Compound	Symmetry	System	Method	Remark	Result	measured
orthorhombic copper iron tin sulfide	Fmm2	shear strain of +3.38% between the [010] and [100] directions	DFT (PBEsol)	-	max. atomic spin moment m_s 2.824 Bohr magnetons; E_strained − E_unstrained 1.014 meV per atom; shear stress τ 0.505 GPa	-
rhombohedral MgZnO2	R-3m	uniaxially strained by +1% along [1-100]	DFT (PBEsol)	without LO-TO splitting	ω_max(Γ) 532 cm^-1	-
monoclinic Ti2PtNiSi4	Pm	under biaxial strain of -0.5% in the (010) plane	PET-OMat-S (machine-learned potential)	-	cell volume per atom 14.5 Å^3/atom	-
YGaS2H2	Pmm2	-	DFT (PBEsol)	-	mean density of states in a window of roughly ±0.2 eV centred on E_F 0.360 states/eV per atom	-
cubic SrTiO3	Pm-3m	-	DFT (LDA)	-	calculated energy gap 1.79 eV	band gap 3.1 eV (cubic perovskite)
tetragonal V2HfCN2	I4/mmm	-	DFT (PBEsol)	-	heat of formation -1.03 eV per atom	-
hexagonal WNbO4	P-6m2	-	PBE+D3(BJ)	-	cell volume per atom 11.9 Å^3/atom	-
TaZr3Si3Ge	Pm	-	PET-MAD-S 1.6 (machine-learned potential)	-	modulus of rigidity (Hill average) 87.59 GPa; Young's modulus E in the Hill approximation 218.3 GPa; polycrystalline Poisson's ratio ν (Hill average) 0.246; polycrystalline P-wave velocity 5.937 km s⁻¹; transverse wave speed c_T in a polycrystalline solid 3.444 km s⁻¹; elastic Debye temperature θ_D 440.9 K	-
tetragonal Fe5Cu4Pt	P4/mmm	-	DFT (PBEsol)	-	heat of formation 0.11 eV per atom	-
WMo3Te8	Pmm2	-	GLLB-SC	doubtful	harmonic mean of the directional hole effective masses 0.638 m₀	-
Nd2CuO4	I4/mmm	-	DFT (LDA)	-	total magnetic moment per atom 0.80 μ_B/atom	-
tetragonal MgCdTe2	P-4m2	-	DFT (PBE)	-	calculated energy gap 1.37 eV	-
Hf3ZrTi2N6	C2/m	-	DFT (r2SCAN)	-	mean density of states in a window of roughly ±0.4 eV centred on E_F 0.378 states/eV per atom	-
trigonal TiSiC2	P3m1	-	DFT (PBE)	-	theoretical density 3.504 g/cm3; mean nearest-neighbour (NN) spacing 1.936 Å; lattice constant a 3.205 Å; lattice parameter c 15.98 Å; mean distance d_avg of the 4 nearest atoms from the Ti site 2.024 Å	-
orthorhombic Ca2Ga2O5	Ima2	-	SevenNet-0 (machine-learned potential)	-	heat of formation -2.42 eV per atom	-
wurtzite gallium(III) nitride	-	using the AlN cell parameters	DFT (PBE)	-	static relative permittivity 9.4	unstrained GaN (wurtzite, P63mc): static permittivity 8.9
tetragonal SrCaTi2O6	I-42m	-	DFT (LDA)	-	calculated energy gap 2.22 eV	-
trigonal InSc2N3	P-3m1	-	MACE-MPA-0 (machine-learned potential)	-	min. optical phonon freq. at Γ (imag. as negative) 100.4 cm^-1	-
tetragonal Sc4InN5	I4/m	under biaxial strain of -1% in the (001) plane	DFT (r2SCAN)	-	perpendicular strain ε_⊥ along the (001) normal 0.671 %	-
monoclinic MnCo2Pd5	Pm	-	DFT (PBE)	-	calculated energy gap 0.00 eV	-
Se	P3121	-2.4% biaxial strain in the (0001) plane	SevenNet-l3i5+D3(BJ) (machine-learned potential)	-	cell volume per atom 24.6 Å^3/atom	unstrained Se (P3121): volume 27.26 Å³/atom (diffraction)
rock-salt lead(II) telluride	Fm-3m	-	DFT (PBE)	-	cell volume per atom 35.8 Å^3/atom	volume 33.73 Å³/atom (diffraction)
1T-platinum(IV) selenide	P-3m1	-	DFT (LDA)	-	mean density of states in a window of roughly ±0.2 eV centred on E_F 0.248 states/eV per atom	-
trigonal GeSi4C5	P3m1	-	DFT (PBE)	-	cell volume per atom 10.8 Å^3/atom	-